First-principles data

formula, space group, system, method, remark, result, experiment
Hf3Ta3NbC7, P1, "neutral V_Hf (site 3 of 3), 28-atom cell, from the pure elements", r²SCAN, -, ΔE_f 6.30 eV, -
Cs2PdBi2, Cmcm, "(010) surface, 7.6 Å film", GGA-PBEsol, -, ionisation energy 2.55 eV, -
SrPdF6, R-3, "S_F, 1 in 24", GGA-PBEsol, -, lattice constant c 15.06 Å; mean distance between the dopant and the closest atom 2.202 Å; ΔV/V (per-atom volumes) -0.546 %, -
BaPt2Sb2, C2/m, -, HSE, -, computed band gap E_g 0.00 eV, "band gap 0 eV (monoclinic variant of CaBe2Ge2 type, a metal, no gap)"
ScVO3, Pnma, -, r²SCAN, -, a-axis lattice constant 5.459 Å; b-axis length 7.400 Å; lattice constant c 5.041 Å, "a = 5.401, b = 7.501, c = 5.071 Å (295 K, on the paper's own axes)"
Sn2TeSe6, -, "neutral Sn_Se (next to 1 Sn and 2 Te) in a sheet, 27-atom cell", LDA, doubtful, ionisation energy 5.61 eV, -
NaBeAs, P63/mmc, "Sr_Na, 1 in 8", GGA-PBEsol, -, energy of substitution -0.62 eV, -
Ni3InSn2, P6/mmm, "neutral In vacancy, 36-atom cell", BEEF-vdW, -, density of states N(E) averaged over approximately E_F ± 0.4 eV 0.526 states/eV per atom, -